Simulation summary

| Crystal | Space group | System | measured | Functional | Remark | Result |
|---|---|---|---|---|---|---|
| RhVS3 | R3c | - | - | r2SCAN+rVV10 | - | calculated band-gap energy 0.00 eV |
| α-quartz SiO₂ | - | - | density = 2.66 g/cm³ (quartz (low), X-ray density) | r2SCAN+U | - | theoretical density 2.63 g/cm3 |
| Y₂C | P3̄m1, trigonal | - | - | r²SCAN | - | maximum local moment m_max 0.07 μ_B; magnetization 0.00 T; magnitude of the spin polarization at the Fermi level 0.00 % |
| W₂Ge | P4/mmm, tetragonal | - | - | r²SCAN | - | mean atomic volume 15.4 Å^3/atom |
| V₂TiO₄ | Fd3̄m, cubic | - | - | r²SCAN | - | formation energy from the elements -2.77 eV atom⁻¹ |
| Ni₅Co₈ | R3̄m, rhombohedral | double counting: fixed, bands: pbesol, kelvin: 600 | - | PBEsol+DMFT at 600 K with a fixed double counting | - | minimum of the magnetic-ion character at the VBM and at the CBM (DMFT, 0 if gapless or if the gap is set by a wide band) 0.00 %; mean persistent Co moment (DMFT) 1.31 μ_B |
| Lu2VO5 | Pnma | - | - | r2SCAN+U | - | theoretical density 7.92 g/cm3; energy relative to competing phases 2 meV atom⁻¹ |
| CdF₂ | P4₂/mnm, tetragonal | - | CdF2 (Fm-3m): smallest direct gap = 8.7 eV | r²SCAN | - | calculated smallest direct gap 3.57 eV |
| Cu₂SiO₅ | P1̄, triclinic | - | - | r²SCAN | - | theoretical density 3.73 g/cm3; energy relative to competing phases 49 meV atom⁻¹; energy of cohesion 4.81 eV atom⁻¹ |
| ReMgN₃ | Aem2, orthorhombic | - | - | r²SCAN | - | theoretical density 4.78 g/cm3; energy of cohesion 5.08 eV atom⁻¹ |
| SC16 GaAs(210) surface | Pa3̄, cubic | - | GaAs (F-43m): surface energy = 0.76 J/m² (single crystal, (110) face, double cantilever beam) | r²SCAN | - | surface energy γ 0.66 J m⁻² |
| SnCu₄Te₄ | I4/mmm, tetragonal | - | - | r2SCAN+rVV10 | - | mean atomic volume 21.3 Å^3/atom |
| Zn₃Cu₉Ti₄ | Pm3̄m, cubic | - | - | r²SCAN | - | theoretical density 7.69 g/cm3; energy relative to competing phases 11 meV atom⁻¹; energy of cohesion 3.80 eV atom⁻¹; DOS at the Fermi level 0.54 per eV per atom |
| RuCu₃O₄ | P1̄, triclinic | - | - | r²SCAN | the magnetic order is undecided | maximum local moment m_max 1.04 μ_B; magnetization 0.00 T; magnitude of the spin polarization at the Fermi level 0.00 %; FM stabilisation energy against the most favourable competing order -3 meV per magnetic atom |
| Co₃Se₄(100) surface | C2/c, monoclinic | - | - | r²SCAN | - | ionisation energy 5.72 eV |
| InZnMgCuSe₄(110) surface | I4̄, tetragonal | - | - | r2SCAN+rVV10 | - | surface energy γ 0.57 J m⁻² |
| Cr₂Nb₂C₃ | R3̄m, rhombohedral | - | - | r²SCAN | - | shear elastic modulus 107 GPa; modulus of elasticity 271 GPa |
| SrO₂ | I4/mmm, tetragonal | - | formation enthalpy = -633.4 kJ/mol (298 K) | r2SCAN+U | - | formation energy from the elements -2.19 eV atom⁻¹ |
| Mg₂Ca₃As₂S₂ | P2₁/m, monoclinic | - | - | r²SCAN | - | mean atomic volume 23.2 Å^3/atom |
| CoRhPd2 | P-6m2 | - | - | r²SCAN | - | theoretical density 11.23 g/cm3; energy relative to competing phases 109 meV atom⁻¹; energy of cohesion 4.50 eV atom⁻¹; DOS at the Fermi level 0.93 per eV per atom |
| CsK2As | Fm-3m | - | - | r²SCAN | - | theoretical density 3.36 g/cm3; energy relative to competing phases 10 meV atom⁻¹; energy of cohesion 1.76 eV atom⁻¹ |
| ZnMn₃NbHf(112̄1) surface | P6₃mc, hexagonal | - | - | r²SCAN | - | surface energy γ 2.17 J m⁻² |
| MgSc2ON2 | P21/m | - | - | AFQMC on cohesion (against r2SCAN) | - | cohesive energy correction ΔE_coh from AFQMC -0.07 eV atom⁻¹ |
| GaCuMn₂ | Fm3̄m, cubic | - | - | r²SCAN | - | formation energy from the elements -0.14 eV atom⁻¹ |